{"compound": "CdZnBe3S5", "space_group": "P21", "method": "HSE06", "computed band gap [eV]": 4.41}
{"compound": "monoclinic Ni9Pd2B10", "space_group": "C2/m", "method": "PBEsol", "density [g/cm³]": 8.00, "energy above competing phases [meV/atom]": 22, "states at Fermi level [per eV per atom]": 0.27}
{"compound": "orthorhombic Ti3GeN", "space_group": "Cmcm", "method": "r2SCAN", "density [g/cm³]": 5.72, "energy above competing phases [meV/atom]": -36, "cohesive energy [eV/atom]": 5.80, "states at Fermi level [per eV per atom]": 0.47}
{"compound": "triclinic Ca8Mn15SiBP15", "space_group": "P1", "method": "r2SCAN", "volume [Å³ per atom]": 19.2}
{"compound": "triclinic Mg16Ge10Si6AsN31", "space_group": "P1", "method": "HSE06", "computed band gap [eV]": 3.62}
{"compound": "monoclinic K4Sc14S21", "space_group": "C2/m", "method": "PBEsol", "formation energy [eV per atom]": -1.93}
{"compound": "cubic cobalt(II,III) oxide", "measured": "volume = 9.43 Å³/atom (301 K, diffraction)", "method": "HSE06", "volume [Å³ per atom]": 9.3}
{"compound": "monoclinic Li12Hg5CdSi6O24", "space_group": "Pm", "method": "r2SCAN", "volume [Å³ per atom]": 11.1}